r2SCAN+rVV10 predicts that Mo4Se7Te (space group P3m1) has a calculated maximum bandgap in the neighbourhood of the Fermi energy of 0.603 eV and a calculated energy separation between the highest filled and lowest empty states of 0.603 eV.
HSE03 predicts that a neutral germanium vacancy (VGe) (site 2 of 2) in alpha-Ge3N4 (calculated in a cell of 28 atoms) (remark: doubtful: the moment doesn't fit the electron count, so bands are partly filled on this k-mesh) has a calculated maximum bandgap in the neighbourhood of the Fermi energy of 1.250 eV, a calculated energy separation between the highest filled and lowest empty states of 0.000 eV, a cell spin magnetic moment of 3 μB and a largest on-site spin moment of 0.702 μB.
HSE06+D3(BJ) gives C substituting for N in Li4NH (space group C2/c) (1 in 4) (remark: doubtful) a calculated maximum bandgap in the neighbourhood of the Fermi energy of 1.056 eV.
revPBE+D3 gives O3SiZn (space group Cm) a calculated maximum bandgap in the neighbourhood of the Fermi energy of 1.152 eV and a calculated energy separation between the highest filled and lowest empty states of 1.152 eV.
PBE predicts that neutral interstitial oxygen (O(i)) in GeO4Si (space group C2221) (calculated in a cell of 24 atoms) has a calculated maximum bandgap in the neighbourhood of the Fermi energy of 3.624 eV and a calculated energy separation between the highest filled and lowest empty states of 3.624 eV.
HSE06@PBE predicts that a neutral oxygen vacancy (VO) (site 2 of 4) in AlCdInO4 (space group R3m) (calculated in a cell of 28 atoms) has a calculated maximum bandgap in the neighbourhood of the Fermi energy of 1.417 eV and a calculated energy separation between the highest filled and lowest empty states of 0.435 eV.
r2SCAN predicts that a substitutional carbon impurity at the nitrogen site (CN) (site 5 of 5) in Al2N5Sc2Y (space group R3m) (substituted fraction x = 1/20) has a calculated maximum bandgap in the neighbourhood of the Fermi energy of 0.504 eV and a calculated energy separation between the highest filled and lowest empty states of 0.000 eV.
PBEsol predicts that a neutral Hf vacancy (site 2 of 2) in Hf2GeSiO8 (space group I-4) (24-atom cell) has a calculated maximum bandgap in the neighbourhood of the Fermi energy of 3.795 eV and a calculated energy separation between the highest filled and lowest empty states of 0.000 eV.
LAK gives GaAl5N6 (space group Cm) a calculated maximum bandgap in the neighbourhood of the Fermi energy of 4.652 eV and a calculated energy separation between the highest filled and lowest empty states of 4.652 eV.
Experiment gives undoped GeO2 (rutile, P42/mnm) a band gap of 4.6 eV. PBEsol+D3(BJ) gives a substitutional boron impurity at the germanium site (BGe) in α-cristobalite GeO2 (substituted fraction x = 1/8) a calculated maximum bandgap in the neighbourhood of the Fermi energy of 2.929 eV and a calculated energy separation between the highest filled and lowest empty states of 0.147 eV.
revPBE gives GeO8Si3 (space group C2) a calculated maximum bandgap in the neighbourhood of the Fermi energy of 4.996 eV and a calculated energy separation between the highest filled and lowest empty states of 4.996 eV.
Experimentally, undoped F2Ni (P42/mnm) has a band gap of 9.0 eV. PBE predicts that neutral interstitial fluorine (F(i)) in rutile-type F2Ni (calculated in a cell of 24 atoms) has a calculated maximum bandgap in the neighbourhood of the Fermi energy of 0.933 eV and a calculated energy separation between the highest filled and lowest empty states of 0.000 eV.
HSE03 gives GeO8SiSn2 (space group Cmm2) a calculated maximum bandgap in the neighbourhood of the Fermi energy of 3.102 eV and a calculated energy separation between the highest filled and lowest empty states of 3.102 eV.
PBE0 predicts that Al2GaInSe6 (space group P1) has a calculated maximum bandgap in the neighbourhood of the Fermi energy of 2.979 eV and a calculated energy separation between the highest filled and lowest empty states of 2.979 eV.
HSE06 gives a sheet of SeTeW a calculated maximum bandgap in the neighbourhood of the Fermi energy of 1.839 eV and a calculated energy separation between the highest filled and lowest empty states of 1.839 eV.
vdW-DF2 gives a neutral carbon vacancy (VC) (site 4 of 5) in C5Si4Sn (space group R3m) (calculated in a cell of 40 atoms) a calculated maximum bandgap in the neighbourhood of the Fermi energy of 0.388 eV and a calculated energy separation between the highest filled and lowest empty states of 0.388 eV.
HSE06@PBE predicts that Al4MgO8Zn (space group F-43m) has a calculated maximum bandgap in the neighbourhood of the Fermi energy of 6.384 eV and a calculated energy separation between the highest filled and lowest empty states of 6.384 eV.
PBEsol predicts that a substitutional indium impurity at the zinc site (InZn) in MgTe2Zn (space group P3m1) (25% In-doped, under -0.8% (0001) epitaxial strain) has a calculated maximum bandgap in the neighbourhood of the Fermi energy of 0.790 eV and a calculated energy separation between the highest filled and lowest empty states of 0.000 eV.
LDA predicts that BaCdPF (space group P4/nmm) has a calculated maximum bandgap in the neighbourhood of the Fermi energy of 0.966 eV and a calculated energy separation between the highest filled and lowest empty states of 0.966 eV.
Experimentally, Mg0.25Zn0.75O (alloy, wurtzite, P63mc) has a band gap of 3.8 eV (film, 300 K, optical absorption). r2SCAN gives a substitutional nitrogen impurity at the oxygen site (NO) (next to 6 Zn) in MgO4Zn3 (space group R-3m) (substituted fraction x = 1/16) (remark: doubtful) a calculated maximum bandgap in the neighbourhood of the Fermi energy of 1.372 eV.
rVV10 gives a substitutional bromine impurity at the tellurium site (BrTe) in Ga4SSe2Te (space group P3m1) (substituted fraction x = 1/4) (remark: doubtful) a calculated maximum bandgap in the neighbourhood of the Fermi energy of 0.458 eV.
Measurements on undoped N4Si3 (amorphous) find a band gap of 5.0 eV (stoichiometric). LDA predicts that a substitutional oxygen impurity at the nitrogen site (ON) in willemite-II N4Si3 (substituted fraction x = 1/16) has a calculated maximum bandgap in the neighbourhood of the Fermi energy of 3.631 eV and a calculated energy separation between the highest filled and lowest empty states of 0.000 eV.
PBE predicts that a neutral Ag vacancy in YAgF4 (space group R-3m) (24-atom cell) has a calculated maximum bandgap in the neighbourhood of the Fermi energy of 3.018 eV and a calculated energy separation between the highest filled and lowest empty states of 0.026 eV.
HSE06 predicts that HfSe4Zr (space group P-3m1) has a calculated maximum bandgap in the neighbourhood of the Fermi energy of 0.734 eV and a calculated energy separation between the highest filled and lowest empty states of 0.734 eV.
When undoped SZn (β, zincblende, F-43m) is measured, the band gap is 3.84 eV. LDA gives a substitutional copper impurity at the zinc site (CuZn) in zincblende SZn (space group F-43m) (substituted fraction x = 1/16) a calculated maximum bandgap in the neighbourhood of the Fermi energy of 1.863 eV and a calculated energy separation between the highest filled and lowest empty states of 0.000 eV.
PBEsol gives In substituting for Mg in MgZnSi2O6 (space group R3) (1 in 4) a calculated maximum bandgap in the neighbourhood of the Fermi energy of 3.519 eV and a calculated energy separation between the highest filled and lowest empty states of 0.000 eV.
LDA gives GeO8Si2Sn (space group Pm) a calculated maximum bandgap in the neighbourhood of the Fermi energy of 2.251 eV and a calculated energy separation between the highest filled and lowest empty states of 2.251 eV.
LDA gives alpha-RbAlF4 (space group P4/mbm) a calculated maximum bandgap in the neighbourhood of the Fermi energy of 6.551 eV and a calculated energy separation between the highest filled and lowest empty states of 6.551 eV.
HSE06 gives Si9Sn (space group Cm) a calculated maximum bandgap in the neighbourhood of the Fermi energy of 1.000 eV and a calculated energy separation between the highest filled and lowest empty states of 1.000 eV.
PBE0 gives schafarzikite-type O4Sb2Zn a calculated maximum bandgap in the neighbourhood of the Fermi energy of 4.555 eV and a calculated energy separation between the highest filled and lowest empty states of 4.555 eV.
LDA gives a substitutional iodine impurity at the selenium site (ISe) in PtS3SeSn (space group P3m1) (-0.8% biaxial strain in the (0001) plane (indexed on the ordered cell), 1 in 4) a calculated maximum bandgap in the neighbourhood of the Fermi energy of 0.456 eV and a calculated energy separation between the highest filled and lowest empty states of 0.000 eV.
Measurements on ZrSiO4 (I41/amd) find a band gap of 7.1 eV (estimate from synchrotron-excited luminescence spectra). HSE06@PBE gives reidite (ZrSiO4) (space group I41/a) a calculated maximum bandgap in the neighbourhood of the Fermi energy of 6.346 eV and a calculated energy separation between the highest filled and lowest empty states of 6.346 eV.